Computed values

We ran hybrid DFT (HSE06) on the (11-20) surface plane of Al<sub>2</sub>NP (R3m) (8.6 Å thick layer) and found that its E<sub>vac</sub> − E<sub>CBM</sub> is 4.0 eV. We ran DFT-PBEsol on the (100) surface plane of TiNiSi<sub>2</sub> (Pmn2<sub>1</sub>) (3.8 Å thick layer) and found that its vacuum work function is 4.6 eV. When Sn substituting for Ge in WSiGe (Cmmm) (25% Sn) is calculated with DFT (LDA), the lattice parameter a is 4.638 Å, the cell length b is 8.084 Å, the lattice constant c is 4.621 Å, the average distance from the impurity site to the 10 nearest atoms is 2.712 Å and the relative change in mean atomic volume is 4.036 %. We ran PET-OMat-S (machine-learned potential) on the (100) surface plane of Ag<sub>3</sub>In (C2/m) (15.1 Å thick layer) and found that its surface energy is 0.6 J m-2. When the neutral lithium interstitial in SnO<sub>2</sub> (I4/m) (O-rich case, periodic cell with 36 atoms) is calculated with RPBE (remark: doubtful: it includes the strain energy of another functional's geometry), the defect formation enthalpy ΔH<sub>f</sub> is -1.9 eV. When a neutral N vacancy (site 3 of 8) in GeSi2N4 (Pm) (28-atom cell) is calculated with DFT (LDA) (remark: doubtful), the cell spin magnetic moment is 0.497 Bohr magnetons and the maximum local spin moment is 0.171 Bohr magnetons. When LiAgCo<sub>2</sub>O<sub>4</sub> (C2/m) is calculated with DFT-PBEsol, the bulk modulus K is 146 GPa. We ran DFT-PBEsol on a sheet of ordered In<sub>0.5</sub>Ga<sub>0.5</sub>Te and found that its E<sub>vac</sub> − E<sub>VBM</sub> is 5.4 eV. When marcasite RuP<sub>2</sub> is calculated with HSE03, the calculated E<sub>gap</sub> is 0.9 eV. In experiments on it, the band gap is 1.0 eV (powder, 300 K, handbook value). We ran DFT-PBEsol on HfZrTi<sub>2</sub>O<sub>8</sub> (Pm) and found that its Debye temperature (elastic) is 314.8 K. When a neutral Te-on-Sb antisite (site 2 of 4) in SnGe2Sb6S3Te9 (Cm) (42-atom cell, from the pure elements) is calculated with rVV10, the defect formation enthalpy ΔH<sub>f</sub> is 1.0 eV. When alpha-HgI<sub>2</sub> is calculated with r2SCAN+D3(BJ), the calculated E<sub>gap</sub> is 1.5 eV. Experimentally, HgI2 (P42/nmc) has a band gap of 2.13 eV (300 K).